DFT results

Task: estimate the DFT-r2SCAN result for L12 Tl3U.
Answer: magnetic moment 0.00 μB per atom

In experiments on NpN (NaCl type, Fm-3m), the saturation moment per atom is 0.7 μB (extrapolated to 0 K).
Task: estimate the r²SCAN+SOC result for hexagonal neptunium mononitride in P6_3mc.
Answer: magnetic moment 1.92 μB per atom

Task: estimate the LDA+U result for triclinic CuS2C2O6F6 in P-1 (uniaxial strain ∥ [010]: -1.5%).
Answer: magnetic moment 0.06 μB per atom

Task: estimate the DFT-r2SCAN result for alpha-Sr2VO4 in I4/mmm (-1.5% biaxial strain in the (100) plane).
Answer: magnetic moment 0.14 μB per atom

Q: What does SCAN+rVV10 give for cubic MnFe4AgSe8 in F-43m (remark: not the ground state)?
A: The magnetic moment is 1.10 μB per atom.

Q: What does DFT-HSE06 give for Sr3Fe2SnO9 in P-3m1?
A: The magnetic moment is 0.53 μB per atom.

Task: estimate the DFT-r2SCAN result for tetragonal In8PdCe2 in P4/mmm (P = 4 GPa).
Answer: magnetic moment 0.17 μB per atom

Task: estimate the r²SCAN+rVV10 result for Co2AgCu3 in P4/mmm (on the lattice of Pt2AgCu3).
Answer: magnetic moment 0.63 μB per atom

Task: estimate the DFT-r2SCAN result for cubic Sn3Np in Pm-3m (+4.5% biaxial strain parallel to (001)).
Answer: magnetic moment 0.00 μB per atom

Q: What does rMS-RPBEl give for tetragonal ZnCr in P4/nmm (parallel spin alignment)?
A: The magnetic moment is 0.00 μB per atom.

Task: estimate the DFT-PBEsol result for monoclinic GaIrCaSrO6 in Cm.
Answer: magnetic moment 0.17 μB per atom

Q: What does DFT-HSE06 give for monoclinic Fe2Pd3Co4 in C2/m?
A: The magnetic moment is 1.68 μB per atom.

Q: What does DFT-PBEsol give for tetragonal NiPd3Fe4 in I4/mmm (-1.6% biaxial strain parallel to (001))?
A: The magnetic moment is 1.60 μB per atom.

Task: estimate the DFT-HSE06 result for δ-manganic oxide.
Answer: magnetic moment 1.60 μB per atom

In experiments on Ni (fcc, Fm-3m), the saturation moment per atom is 0.61 μB (298 K).
Task: estimate the DFT-PBEsol result for hcp nickel.
Answer: magnetic moment 0.63 μB per atom

Task: estimate the DFT-PBEsol result for LuMnOTe2 in C2/m (on the lattice of LaMnOTe2).
Answer: magnetic moment 0.81 μB per atom

Task: estimate the HSE03 result for Mo2Co5Rh in Amm2 (+2% biaxial strain in the (010) plane).
Answer: magnetic moment 0.84 μB per atom

Q: What does vdW-DF-cx give for TaMnSe5 in P21/m (spins ferromagnetic)?
A: The magnetic moment is 0.52 μB per atom.

Q: What does DFT-r2SCAN give for trigonal Mn6SSeTe4 in P3m1?
A: The magnetic moment is 2.50 μB per atom.

Experiment gives Fe0.25Co0.25Ni0.25Pd0.25 (alloy, Fm-3m) a saturation moment per atom of 1.478 μB (magnetization isotherm at 50 K).
Q: What does TM give for CoFePdNi in P2/m?
A: The magnetic moment is 1.41 μB per atom.

Q: What does WC give for Fe6Co2PtNi in P4mm?
A: The magnetic moment is 2.03 μB per atom.

Task: estimate the mTASK result for Bi2RuFeO6 in P4/mmm.
Answer: magnetic moment 0.62 μB per atom

Q: What does TM give for tetragonal FeMo4 in I4/m?
A: The magnetic moment is 0.48 μB per atom.

Task: estimate the DFT-PBEsol result for monoclinic CrScNa2Se4 in P2/m (120° spiral magnetic order).
Answer: magnetic moment 0.00 μB per atom

Q: What does r²SCAN-L give for trigonal Rh3Fe2Ge in P-3m1 (fixed Fe2Co3Ge cell)?
A: The magnetic moment is 1.24 μB per atom.

Task: estimate the DFT-PBEsol result for tetragonal PtRu4V5 in P4/mmm (fixed V5Ru4Co cell).
Answer: magnetic moment 0.17 μB per atom

Task: estimate the BEEF-vdW result for HfZrVS6 in Cm (spins ferromagnetic).
Answer: magnetic moment 0.11 μB per atom

Q: What does DFT-r2SCAN give for CeLi2Zn3 in P6/mmm?
A: The magnetic moment is 0.19 μB per atom.

Task: estimate the MGGAC result for tetragonal Co5Y2P2 in P4/mmm (-1.5% biaxial strain parallel to (001)).
Answer: magnetic moment 0.12 μB per atom

Q: What does DFT-r2SCAN give for zinc-blende manganese monotelluride (+1.5% (111) biaxial strain, out-of-plane dimension fixed)?
A: The magnetic moment is 2.50 μB per atom.

Q: What does mTASK give for trigonal MnMgH6 in P312 (remark: not the ground state)?
A: The magnetic moment is 0.38 μB per atom.

Q: What does DFT-HSE06 give for Y2Co4Si3P in P4mm (+2% uniaxial strain along [110])?
A: The magnetic moment is 0.17 μB per atom.